DFT results

YNiSb (space group F-43m) | PET-OMat-S (machine-learned potential) | atomic volume 21 Å³/atom [experiment: volume = 20.96 Å³/atom (diffraction)]
Mg2TiSiO6 (space group R-3), R-3 order with 100% unlike pairs | mBJ | electron band mass 3.71 m₀
rock salt aluminium nitride | DFT-PBE | calculated band gap 4.4 eV [experiment: AlN (wurtzite, P63mc): band gap = 6.2 eV (300 K, direct)]
Hg6SSe5 (space group P3m1) | PET-MAD-S 1.6 (machine-learned potential) | E_form -0.2 eV per atom
AuIn2 (space group P-3m1) | LAK (remark: doubtful: it includes the strain energy of another functional's geometry) | E_form -0.1 eV per atom [experiment: AuIn2 (Fm-3m): formation enthalpy = -18 kcal/mol (298.15 K)]
KBiTi2O6 (space group Fm-3m), at 2 GPa | HSE06+D3(BJ)-ATM | calculated band gap 2.9 eV [experiment: K0.5Bi0.5TiO3 (alloy, P4mm) at ambient pressure: optical gap = 3.01 eV (ceramic, direct, (αhν)^2 plot, UV-visible Tauc plot)]
ScCrGa2 (space group P4/mmm) | DFT (LDA) (remark: not the ground state) | net magnetic moment μ 0.6 μB/atom
Hf4Pt7Ge6 (space group Im-3m) | PET-OMat-S (machine-learned potential) (remark: without LO-TO splitting) | highest phonon wavenumber at q = 0 (without LO–TO splitting) 228 1/cm
W2NbC3 (space group P-3m1), on the lattice of Ta2NbC3 | r2SCAN+D3(BJ) | calculated band gap 0.0 eV
In2PAs (space group P-4m2), +1% biaxial strain in the (110) plane | PET-OMAD-S (machine-learned potential) | atomic volume 27 Å³/atom
PtAu (space group R-3m) | DFT-r2SCAN | E_form 0.0 eV per atom
scheelite hafnium germanate, +3% biaxial strain in the (001) plane | SCAN | calculated lowest direct bandgap 4.375 eV